Calculations on Ni7Cu4Si in Pmmm, No. 47 with r²SCAN yield a V/N of 10.7 Å3/atom. Calculations on BaPaN2 in P4/nmm with r2SCAN+rVV10 (remark: the magnetic order is undecided) yield a largest atom-resolved magnetic moment of 0.36 μ_B, a saturation magnetization of 0.12 T, a Fermi-level spin polarization magnitude of 65 % and a magnetic energy difference ΔE = E_other − EFM (lowest-energy other order) of 2 meV per magnetic atom. Calculations on the (21-31) surface plane of WOs3Ir3 in P6_3/m, No. 176 with r²SCAN yield a surface energy per unit area of 3.48 J/m². Calculations on the (1 1 1) surface plane of TiMoB3 in Cmcm, No. 63 with r²SCAN yield an electron work function of 4.47 eV. With r²SCAN, we obtain for TaMnGa4Al2 in P4/nmm, No. 129 a mass density of 7.13 g cm⁻³, a formation energy with respect to competing phases of 164 meV per atom, a cohesive energy of 3.80 eV atom⁻¹ and a density of states at the Fermi level of 0.30 per eV per atom. With r2SCAN+rVV10, we obtain for Be12Hf13Te12 in Pmmn, No. 59 a mass density of 8.69 g cm⁻³, a formation energy with respect to competing phases of 52 meV per atom, a cohesive energy of 5.02 eV atom⁻¹ and a density of states at the Fermi level of 0.29 per eV per atom. Calculations on MgAl2S4 in R-3m with rev-vdW-DF2 yield a V/N of 20.7 Å3/atom. Experimentally, MgAl2S4 (Pnma) has a volume of 19.10 Å³/atom (diffraction). With r2SCAN+rVV10, we obtain for LiAgCdSiS4 in I-4, No. 82 a compression modulus of 55 GPa. With r2SCAN+rVV10, we obtain for the (1 0 3) surface plane of NiRhAl2 in P4/mmm, No. 123 (no spin) an electron work function of 4.60 eV. Calculations on ordered CaSe0.5S0.5 in P-6m2, No. 187 with r²SCAN yield a V/N of 24.9 Å3/atom. Calculations on KBa3ZnTa3N8 in P21/c with r²SCAN yield a net magnetic moment μ of 0.00 μB/atom. Calculations on MgThN2 in R-3m, No. 166 with r²SCAN yield a compression modulus of 133 GPa. With r²SCAN, we obtain for KCuPtS3 in P-31m, No. 162 a V/N of 21.1 Å3/atom. Calculations on the (01-15) surface plane of V5Al2C3 in R-3m, No. 166 with r²SCAN yield a surface energy per unit area of 2.39 J/m². With HSE06 with spin-orbit coupling, we obtain for Cu2ZnSiTe2S2 in C2 a ΔEg (smallest vertical gap minus band gap, HSE06 with SOC) of 0.01 eV and a SOC-induced band gap narrowing (HSE06) of 0.13 eV. With r²SCAN, we obtain for ThB2C2 in P4/mbm, No. 127 a shear modulus of 146 GPa and a modulus of elasticity in tension of 354 GPa. With the study of adsorption in HSE06+D4 (starting from r2SCAN's structures), we obtain for the (0 0 1) surface plane of BaAl2HfO6 in P-1, No. 2 a F* adsorption energy ΔE_ads (hybrid DFT, HSE06+D4) of 2.34 eV. Calculations on Fe8B2Sb in P422, No. 89 with r²SCAN yield a shear modulus of 41 GPa and a modulus of elasticity in tension of 113 GPa. Calculations on the (1 3 0) surface plane of In18MoN20 in Pmn2_1, No. 31 with r²SCAN yield a surface energy per unit area of 1.36 J/m². Calculations on interstitial H in Mg25Sn2As14 in P1 with r2SCAN+rVV10, against HSE06's band edges yield a donor level below the CBM of 0.73 eV, an acceptor transition level relative to the valence band maximum of 0.47 eV, a min(ET − EV, EC − ET) for the deepest defect level of 0.47 eV and a H⁺ interstitial formation energy at the valence band edge of 0.70 eV. With r2SCAN, against HSE06's band edges, we obtain for Sb_Te in Cs2CuNbTe4 in Fddd, No. 70 an acceptor transition level relative to the valence band maximum of 0.81 eV and a min(ET − EV, EC − ET) for the deepest defect level of 0.65 eV. Calculations on Ba3LaZr4Sb4 in P4/nmm, No. 129 with r²SCAN (remark: the magnetic order is undecided) yield a largest atom-resolved magnetic moment of 0.18 μ_B, a saturation magnetization of 0.02 T, a Fermi-level spin polarization magnitude of 1 % and a magnetic energy difference ΔE = E_other − EFM (lowest-energy other order) of 0.0 meV per magnetic atom. With r²SCAN, we obtain for Ta3Si4N9 in P-6m2, No. 187 a V/N of 10.8 Å3/atom. Calculations on the (100) surface of Ti2Co2GeTe in P-4m2 (no spin) with r²SCAN (remark: may be polar) yield a surface energy per unit area of 1.89 J/m². With G0W0 with spin-orbit coupling, we obtain for LiNbO3-type zinc metastannate a calculated energy gap of 3.67 eV. As measured, it has a band gap of 3.4 eV. Calculations on Sr5Ru8O24(O2)2 in P-1 with r²SCAN yield a magnetic energy difference ΔE = E_other − EFM (lowest-energy other order) of -199.1 meV per magnetic atom. With r²SCAN, we obtain for Ti4Cd2C3 in P-3m1, No. 164 a ΔHf of -0.76 eV atom⁻¹. Calculations on Sr5La2Pd17 in P-3m1, No. 164 with r²SCAN yield a ΔHf of -0.67 eV atom⁻¹. With r²SCAN, we obtain for the (4 0 1) surface plane of B-type yttria a surface energy per unit area of 1.07 J/m². Measurements on Y2O3 (monoclinic, C2/m) find a mean surface energy of 2.78 J/m² (surface enthalpy). Calculations on dinickel germanide (Ni2Ge) in P4/nmm, No. 129 with r²SCAN yield a shear modulus of 22 GPa and a modulus of elasticity in tension of 62 GPa. Calculations on Cu2SiTeSe2 in Cc, No. 9 with r2SCAN+rVV10 yield a V/N of 22.1 Å3/atom. Calculations on Mg3Ga6Al4Sn3P16 in P-43n, No. 218 with HSE yield a calculated energy gap of 2.34 eV.